## cubic Ag3P (space group Pm-3m)
HSE06 hybrid DFT results
V/N: 27.9 A^3/atom

## Ta2WGe2 (space group P4/mbm)
DFT-LDA results
V/N: 15.5 A^3/atom

## rhombohedral ordered In0.25Al0.75P0.25Sb0.75 (space group R3m)
DFT-LDA results
V/N: 27.8 A^3/atom

## orthorhombic CuSrBaP2 (space group Cmc2_1)
r2SCAN meta-GGA results
V/N: 27.2 A^3/atom

## orthorhombic GaZn2Ge (space group Pmma)
MACE-MPA-0 (machine-learned potential) results
remark: doubtful: it relaxed to a cell whose proportions differ from the given one's by over 8%
V/N: 17.7 A^3/atom

## trigonal Zn2TlKAs2 (space group P-3m1)
SCAN results
V/N: 25.5 A^3/atom

## hexagonal In3PdIrHf3 (space group P-6)
DFT (PBEsol) results
V/N: 19.5 A^3/atom

## C40 VSi2 (space group P6_222), +0.5% (11-20) biaxial strain
DFT (PBEsol) results
V/N: 12.5 A^3/atom
observed: unstrained VSi2 (P6422): volume = 12.82 Å³/atom (diffraction)

## monoclinic C13H6Cl2N3O2 (space group P2_1/c), -4.5% (001) biaxial strain
r2SCAN+rVV10 results
V/N: 11.0 A^3/atom
observed: unstrained C13H6Cl2N3O2 (P21/c): volume = 12.42 Å³/atom (293 K, diffraction)

## triclinic Pb2AgCu3Te6 (space group P1), +1.5% uniaxial strain parallel to [001]
DFT (PBEsol) results
V/N: 30.1 A^3/atom

## orthorhombic MnK2S2 (space group Ibam)
DFT (PBEsol) results
V/N: 26.2 A^3/atom
observed: volume = 27.06 Å³/atom (diffraction)

## tetragonal Al6CuCoPt4 (space group I4/mmm), +0.5% (001) biaxial strain
PET-OMAD-S (machine-learned potential) results
V/N: 13.6 A^3/atom

## monoclinic TiCaGe2O7 (space group C2)
DFT (PBEsol) results
V/N: 12.4 A^3/atom

## K2O (space group P42/mnm)
DFT (PBEsol) results
V/N: 25.2 A^3/atom
observed: K2O (Fm-3m): volume = 22.22 Å³/atom (diffraction)

## monoclinic Zn3Hg3Se4Te2 (space group Cm), -0.8% (100) biaxial strain
SG4 results
V/N: 27.2 A^3/atom

## Au2CdSiSe4 (space group I-42m)
WC results
V/N: 25.0 A^3/atom

## trigonal ordered La3MnIn0.5Ga0.5S7 (space group P3), alternating spin-up and spin-down (0001) planes
DFT (PBEsol) results
V/N: 22.2 A^3/atom

## monoclinic MgAg2S2 (space group P2_1/c)
DFT (PBEsol) results
V/N: 19.2 A^3/atom

## trigonal In5AlP5Bi (space group P3m1)
r2SCAN meta-GGA results
V/N: 26.6 A^3/atom

## monoclinic InB3NP3 (space group Pm), at a pressure of 6 GPa
PET-OMat-S (machine-learned potential) results
V/N: 12.8 A^3/atom

## tetragonal NbTl2CsSe4 (space group I-42m)
PET-OMAD-S (machine-learned potential) results
V/N: 32.7 A^3/atom

## rhombohedral BiInK2I6 (space group R3)
r2SCAN meta-GGA results
V/N: 47.4 A^3/atom

## tetragonal PtNi2Ti (space group P4/mmm)
DFT (PBEsol) results
V/N: 12.5 A^3/atom

## monoclinic C6H10Se6 (space group C2), at a pressure of 6 GPa
rVV10 results
V/N: 11.5 A^3/atom

## orthorhombic ordered Hf0.125Zr0.125Ti0.75N (space group Fmmm)
r2SCAN meta-GGA results
V/N: 10.2 A^3/atom

## trigonal Mo2ZrO8 (space group P-3m1), -1% uniaxial strain parallel to [1-100]
HSE06+D3 results
V/N: 16.5 A^3/atom
observed: unstrained Mo2ZrO8 (C2/c): volume = 13.00 Å³/atom (diffraction)

## TiPtGe (space group P-43m)
DFT (PBEsol) results
V/N: 18.0 A^3/atom

## AuBe5-type Ni5U, +3% (001) biaxial strain
r2SCAN meta-GGA results
V/N: 12.8 A^3/atom

## tetragonal CsO2 (space group I4/mmm), -1.2% (001) biaxial strain
optB88-vdW results
V/N: 22.1 A^3/atom
observed: unstrained CsO2 (I4/mmm): volume = 24.55 Å³/atom (diffraction)

## FeNi9Cu2 (space group P4/mmm), +2.4% uniaxial strain along [001]
r2SCAN meta-GGA results
V/N: 10.8 A^3/atom

## NiAs-type ScTe, -0.5% (10-10) biaxial strain
SevenNet-0 (machine-learned potential) results
V/N: 25.5 A^3/atom

## monoclinic YLiBr4 (space group P2/m)
rev-vdW-DF2 results
V/N: 29.4 A^3/atom